DFT results

DFT (r2SCAN) run on Cd₂Zr₃O₈ (space group C2/m, no. 12) finished: volume = 14.3 Å³ per atom
SevenNet-l3i5 (machine-learned potential) run on Hf3Ga2 (space group P4/mbm) finished: Hill-averaged shear modulus GH = 37.36 GPa, Hill Young's modulus EH = 102.2 GPa, c11 = 179.1 GPa, c12 = 108.4 GPa, c13 = 112.6 GPa, c33 = 139.9 GPa
SevenNet-l3i5 (machine-learned potential) run on Y₂Fe₂In (space group Cmmm, no. 65), -1.6% (010) biaxial strain finished: E_strain = 3.355 meV atom⁻¹, direction-averaged in-plane stress σip (positive for tension) = -1.612 GPa
DFT (r2SCAN) run on HfCoPdIn (space group F4̄3m, no. 216) finished: near-Fermi-level density of states (DOS, window half-width ≈ 0.4 eV) = 0.334 states/eV per atom
MGGAC run on KTi₂F₇ (space group Cmmm, no. 65) finished: net spin moment = 0.20 Bohr magnetons per atom
DFT (r2SCAN) run on SrMnP (space group P4/nmm, no. 129), at a pressure of 4.5 GPa (remark: doubtful) finished: volume = 20.4 Å³ per atom
AM05 run on Co₇Ge (space group Pmm2, no. 25) (remark: doubtful: it includes the strain energy of another functional's geometry) finished: ΔEf = -0.06 eV per atom
DFT-LDA run on strontium orthovanadate (space group R3̄m, no. 166) (remark: doubtful) finished: harmonic average of the effective mass of holes over crystal directions = 2.027 mₑ
HSE06+D3(BJ) run on HfTiVSe₆ (space group Cm, no. 8) finished: net spin moment = 0.17 Bohr magnetons per atom
SevenNet-0 (machine-learned potential) run on Ti₂CoNiSi₂ (space group R3m, no. 160) (remark: doubtful: it relaxed to a cell whose proportions differ from the given one's by over 8%) finished: c11 = 196.0 GPa, c12 = 95.78 GPa, c13 = 140.6 GPa, c33 = 198.0 GPa, c44 = -72.31 GPa
DFT (PBEsol) run on Cs2InH5 (space group P4/mmm), -1% uniaxial strain along [110] finished: harmonic average of the effective mass of holes over crystal directions = 0.661 mₑ, E_strain = 0.170 meV atom⁻¹, uniaxial stress (+ tensile, − compressive) = -0.156 GPa
BEEF-vdW run on N-Nb2O5 (space group C2/m), -1.2% biaxial strain in the (001) plane finished: me* = 0.74 mₑ; vs measured: unstrained Nb2O5 (phase not stated): electron mass = 3 m_e (density-of-states)
DFT (r2SCAN) run on antifluorite magnesium plumbide finished: volume = 26.5 Å³ per atom; vs measured: volume = 26.62 Å³/atom (diffraction)
DFT-LDA run on Cr₄PdAlS₈ (space group F4̄3m, no. 216), parallel (FM) spin order finished: net spin moment = 0.78 Bohr magnetons per atom
LDA+SOC run on oxygen (space group P4₂/mnm, no. 136) finished: net spin moment = 1.00 Bohr magnetons per atom
AM05 run on dinickel phosphide (space group I4/mcm, no. 140) finished: near-Fermi-level density of states (DOS, window half-width ≈ 0.4 eV) = 0.598 states/eV per atom